DFT results

When orthoferrite EuFeO$_{3}$ is calculated with r²SCAN+U, the E$_{f}$ is -2.5 eV/atom. In experiments on EuFeO3 (Pnma), the formation enthalpy is -1286 kJ/mol (298.15 K, solid-state electrochemical cells and DSC).

When monoclinic K$_{3}$Sm$_{2}$YSe$_{6}$ [#12] is calculated with r²SCAN+rVV10 shifted to the HSE06 gap (remark: 4f levels left out), the energy at which direct absorption first reaches 1 per micrometre is 3.40 eV, the theoretical optical absorption onset relative to E$_{g}$ is 0.72 eV, the energy at which direct absorption first reaches 10 per micrometre is 3.51 eV, the absorption coefficient at 589 nm from direct transitions is 0.00 per μm and the limiting efficiency of a 0.5-micrometre-thick solar cell based on the direct absorption spectrum is 1.4 %.